Benchmark for C18H16Cl2N4O2S2 (P-1)

### Volume
| source | value | notes |
|---|---|---|
| measured | 11.07 Å³/atom | 300 K, diffraction |
| r²SCAN+rVV10 | 10.44 Å³/atom | calculated |
| HSE06+D3 | 11.02 Å³/atom | calculated |
| r²SCAN+D3(BJ) | 10.53 Å³/atom | calculated |
| rVV10 | 10.54 Å³/atom | calculated |